First-principles data

cubic AuCaPSr [F-43m, no. 216]
functional: PET-OMAD-S (machine-learned potential)
mean atomic volume: 24 A^3/atom

MgSc2O [R3m]
functional: r2SCAN+rVV10
mean atomic volume: 17 A^3/atom

monoclinic K2O2Sr [C2/m, no. 12]
functional: MACE-MPA-0+D3(BJ) (machine-learned potential)
mean atomic volume: 23 A^3/atom

Li2YBiTe4 [P2/m]
functional: r2SCAN+D3(BJ)+SOC
mean atomic volume: 29 A^3/atom

TaPd5 [C2/m]
functional: r2SCAN+rVV10
mean atomic volume: 15 A^3/atom

half-Heusler GeHfPt [F-43m, no. 216], uniaxially strained by +3.6% along [001]
functional: HSE
mean atomic volume: 19 A^3/atom

rhombohedral Al3Hf2W [R-3m, no. 166]
functional: SG4
mean atomic volume: 17 A^3/atom

tetragonal AlCoPt2 [P4/mmm, no. 123]
functional: optB86b-vdW
mean atomic volume: 14 A^3/atom

BaNi3 [R-3m]
functional: OFR2
mean atomic volume: 19 A^3/atom

Sr6Ag3AlSn2 [C2], -1% uniaxial strain along [001]
functional: SevenNet-0 (machine-learned potential)
mean atomic volume: 34 A^3/atom

monoclinic N6VWZr4 [C2/m, no. 12]
functional: SevenNet-0 (machine-learned potential)
remark: not the ground state
mean atomic volume: 11 A^3/atom

triclinic Ga2MnO3S [P1, no. 1]
functional: HSE
remark: not the ground state
mean atomic volume: 15 A^3/atom

Pb2CdSn2S5 [R-3m], +1.5% biaxial strain in the (0001) plane
functional: r²SCAN
mean atomic volume: 25 A^3/atom

orthorhombic CoW [Pmma, no. 51]
functional: r²SCAN
mean atomic volume: 13 A^3/atom

orthorhombic CaRh2SrZn [Imm2, no. 44]
functional: GGA-PBEsol
mean atomic volume: 21 A^3/atom

tetragonal Au2CdSiTe4 [I-42m, no. 121]
functional: PET-MAD-S 1.6 (machine-learned potential)
mean atomic volume: 31 A^3/atom

monoclinic O3SbSc [C2/m, no. 12]
functional: SevenNet-0+D3(BJ) (machine-learned potential)
mean atomic volume: 14 A^3/atom

trigonal Re3S5Te3Ti [P3m1, no. 156]
functional: rVV10
mean atomic volume: 21 A^3/atom

rhombohedral AlN [R3m, no. 160]
functional: N12
mean atomic volume: 10 A^3/atom
measured: AlN (P63mc): volume = 10.43 Å³/atom (diffraction)

In2AlGaSe4 [P1], -1.6% biaxial strain in the (001) plane
functional: GGA-PBEsol
mean atomic volume: 25 A^3/atom

vulcanite CuTe
functional: DFT-LDA
mean atomic volume: 21 A^3/atom
measured: volume = 22.45 Å³/atom (diffraction)

tetragonal As2CsMg4P [P4/mmm, no. 123], -2% (100) biaxial strain
functional: r²SCAN
mean atomic volume: 25 A^3/atom

PtAuGa [P63/mmc]
functional: r²SCAN
mean atomic volume: 16 A^3/atom

trigonal CHfInTa [P-3m1, no. 164]
functional: r²SCAN
mean atomic volume: 16 A^3/atom